Computed values

Q: What does MACE-MPA-0+D3(BJ) (machine-learned potential) give for C4H5NO4Se (space group P-1, no. 2) (uniaxial [010] strain of +2.4%)?
A: The V/N is 11.4 Å³/atom.

Q: What does SevenNet-0 (machine-learned potential) give for the Mo-Al-Ir compound Mo12Al3Ir (space group Fm-3, no. 202)?
A: The V/N is 15.5 Å³/atom.

Task: estimate the r²SCAN result for SrNiCuSi (space group P63mc) (-0.8% uniaxial strain along [11-20]).
Answer: V/N 18.8 Å³/atom

Q: What does MACE-MPA-0 (machine-learned potential) give for Hg2Mn4SeTe5 (space group Cm, no. 8)?
A: The V/N is 33.2 Å³/atom.

Q: What does PBEsol give for the magnesium copper hafnium telluride MgCu2HfTe4 (space group I-42m, no. 121)?
A: The V/N is 29.1 Å³/atom.

Q: What does r²SCAN give for InAg2SbSe4 (space group Cmme, no. 67)?
A: The V/N is 23.2 Å³/atom.

Task: estimate the GAM result for beta-cristobalite-type germanium dioxide (space group I-42d, no. 122).
Answer: V/N 16.7 Å³/atom
As measured, GeO2 (P42/mnm) has a volume of 9.22 Å³/atom (diffraction).

Task: estimate the MACE-MPA-0+D3(BJ) (machine-learned potential) result for ordered Mg0.5Hg0.5S (space group C2/c, no. 15).
Answer: V/N 21.2 Å³/atom

Q: What does r²SCAN+SOC give for Zr2Ta3CN4 (space group P3m1, no. 156)?
A: The V/N is 11.5 Å³/atom.

Task: estimate the r²SCAN result for the calcium hafnium molybdenum oxide Ca2HfMoO6 (space group Fm-3m, no. 225).
Answer: V/N 12.8 Å³/atom

Task: estimate the r²SCAN result for Ta3W3Ru2 (space group Immm).
Answer: V/N 16.1 Å³/atom

Task: estimate the r²SCAN result for BiIn2Cu2Co2Sb (space group P1, no. 1) (P1 ordered phase, 50% dissimilar pairs).
Answer: V/N 17.2 Å³/atom

Q: What does r²SCAN give for CdGd3O (space group R-3m)?
A: The V/N is 22.6 Å³/atom.

Task: estimate the r²SCAN result for SrMn2Te3 (space group P-3m1) (remark: not the ground state).
Answer: V/N 29.1 Å³/atom

Q: What does r²SCAN+rVV10 give for C2H8FN4O4P (space group Cc, no. 9) (uniaxial [001] strain of -1.5%)?
A: The V/N is 8.9 Å³/atom.
Experiment gives unstrained C2H8FN4O4P (Cc) a volume of 9.40 Å³/atom (120 K, diffraction).

Task: estimate the SOGGA result for GeSiC (space group Ima2, no. 46) (at a pressure of 9 GPa).
Answer: V/N 12.3 Å³/atom